First-principles data

Crystal  Space group  Case  measured  Theory  Remark  Result
α-aluminum hydride  -  at a pressure of 1.5 GPa  AlH3 (R-3c) at ambient pressure: optical gap 3.72 eV (powder, UV-vis diffuse reflectance absorption edge)  mBJ  -  computed band gap 4.28 eV
In3Pt2  No. 164  -  -  PET-OMAD-S (machine-learned potential)  -  formation energy -0.48 eV per atom
GeSi3  P3m1  -0.5% uniaxial strain along [0001]  -  PBEsol+SOC  doubtful: the gap is so narrow that the bands may be inverted  hole mass (harmonic mean over directions) 0.205 m_e
MgPbSe2  No. 123  -  -  DFT (LDA)  -  volume 24.2 Å³ per atom
CaPd2Si2  No. 139  -  -  DFT-PBEsol  without LO-TO splitting  highest zone-center phonon 398 cm⁻¹
ordered HgTe0.25S0.75  No. 215  -  -  DFT (LDA)  -  shear modulus (Hill average) 14.35 GPa; Young's modulus (Hill average) 39.90 GPa; highest zone-centre vibration of the computed cell 259.9 cm⁻¹; energy of mixing from HgTe and HgS in the F-43m structure 23.66 meV/atom; Poisson's ratio (Hill average) 0.391; longitudinal speed of sound in a polycrystal 3.163 km/s
CHfNTa  No. 123  -  -  DFT-PBEsol  -  elastic Debye temperature 553.7 K
C2NbSi  No. 160  -  -  PET-OMAD-S (machine-learned potential)  -  bulk modulus 196 GPa
fcc Ir  Fm-3m  -  bulk modulus 371 GPa (polycrystal, 298 K)  DFT-r2SCAN  -  bulk modulus 378 GPa
NbNiRuSi2  No. 119  -  -  AM05  doubtful: it includes the strain energy of another functional's geometry  formation energy -0.57 eV per atom
2H-SiC  P63mc  at 20 GPa  SiC (hexagonal (α)) at ambient pressure: shear modulus 192 GPa (ceramic, 293 K, high purity, hot-pressed powder); SiC (phase not stated) at ambient pressure: Young's modulus 440 GPa (ceramic, highly dense)  DFT-PBEsol  -  shear modulus (Hill average) 194.9 GPa; Young's modulus (Hill average) 479.8 GPa; elastic constant C11 599.2 GPa; elastic constant C12 182.1 GPa; elastic constant C13 115.0 GPa
AlB2-type yttrium diboride  -  -  -  DFT-r2SCAN  -  density of states within about 0.2 eV of the Fermi level 0.286 states/eV per atom; mean Fermi velocity 6.518 10⁵ m/s; Drude plasma energy (mean over directions) 5.202 eV; Drude plasma energy (in the basal plane) 5.386 eV; Drude plasma energy (along c) 4.811 eV; resistivity times mean free path, ρλ (mean over directions) 12.27 10⁻¹⁶ Ω m²